Na2Zn2SiSe (space group P4mm) | PET-OMAD-S (machine-learned potential) | formation energy from the elements: -0.34 eV/atom
SiO2 (space group I4/mmm) | rigid-ion Morse (force field) | cell volume per atom: 17.7 A^3/atom [observed: SiO2 (P3121): volume = 12.58 Å³/atom (diffraction)]